According to DFT-PBE, Pt6PbSb (P4/mmm) (+0.75% uniaxial strain along [110]) has a lattice constant a of 4.127 Å, a lattice constant c of 8.139 Å, a density of 17.96 g/cm³, a mean distance to the nearest neighbour of 2.869 Å, a shortest distance from Pt to its first shell of neighbours of 2.857 Å and a longest distance from Pt to its first shell of neighbours of 2.940 Å.

According to DFT-PBEsol, Ba2TiPbO6 (Amm2) (-3% uniaxial strain along [100]) has a lattice constant a of 7.874 Å, a lattice constant b of 5.987 Å, a lattice constant c of 6.075 Å, a density of 7.257 g/cm³, a mean distance to the nearest neighbour of 2.105 Å and a shortest distance from Ti to its first shell of neighbours of 1.816 Å.

According to DFT-PBE, ordered SnGe1.5Si0.5N4 (Pm) has a lattice constant a of 8.214 Å, a lattice constant b of 3.189 Å, a lattice constant c of 8.269 Å, a density of 5.189 g/cm³, a mean distance to the nearest neighbour of 1.851 Å and a β of the conventional cell of 118.4 °.

According to DFT-PBEsol, MgMnTe2 (P-4m2) (remark: not the ground state) has a lattice constant a of 4.495 Å, a lattice constant c of 6.301 Å, a density of 4.362 g/cm³ and a mean distance to the nearest neighbour of 2.724 Å.

According to DFT-PBEsol, LaRu3Si2 (P6/mmm) has a lattice constant a of 5.626 Å, a lattice constant c of 3.574 Å, a density of 8.445 g/cm³ and a mean distance to the nearest neighbour of 2.554 Å. In the lab, it shows a = 5.676, c = 3.558 Å (powder XRD at room temperature).

At the DFT-PBE level, Cd2SSe (R3m) (+1.5% biaxial strain in the (0001) plane) shows a lattice constant a of 4.352 Å, a lattice constant c of 83.11 Å, a density of 4.909 g/cm³, a mean distance to the nearest neighbour of 2.618 Å, a shortest distance from Cd to its first shell of neighbours of 2.572 Å and a longest distance from Cd to its first shell of neighbours of 2.688 Å.

According to DFT-PBEsol, Ge4Si3 (R3m) has a lattice constant a of 3.932 Å, a lattice constant c of 67.38 Å, a density of 4.140 g/cm³, a mean distance to the nearest neighbour of 2.395 Å, a shortest distance from Ge to its first shell of neighbours of 2.393 Å and a longest distance from Ge to its first shell of neighbours of 2.452 Å.

At the DFT-PBE level, Sr2ZrNbO6 (P4/mmm) shows a lattice constant a of 4.117 Å, a lattice constant c of 8.242 Å, a density of 5.413 g/cm³ and a mean distance to the nearest neighbour of 2.213 Å.

At the DFT-PBEsol level, CoPt (Pm-3m) (at 6 GPa) shows a lattice constant a of 2.945 Å, a density of 16.52 g/cm³, a mean distance to the nearest neighbour of 2.550 Å and a mean distance from the Pt site to its 8 nearest neighbours of 2.550 Å. As measured, CoPt (phase not stated) at ambient pressure has a density of 15.74 g/cm³ (annealed, partially ordered).

According to PBE+D3(BJ), ordered W0.5Mo0.5Te2 (Pm) (-3% biaxial strain in the (001) plane) has a lattice constant a of 6.114 Å, a lattice constant b of 3.377 Å, a lattice constant c of 14.03 Å, a density of 9.086 g/cm³, a mean distance to the nearest neighbour of 2.726 Å and a shortest distance from Mo to its first shell of neighbours of 2.693 Å.

According to DFT-PBEsol, TlInI2 (P4/mmm) has a lattice constant a of 4.110 Å, a lattice constant c of 8.232 Å, a density of 6.841 g/cm³ and a mean distance to the nearest neighbour of 3.558 Å.

At the DFT-PBE level, Fe2CoPt (R3m) shows a lattice constant a of 2.695 Å, a lattice constant c of 24.70 Å, a density of 11.72 g/cm³ and a mean distance to the nearest neighbour of 2.511 Å.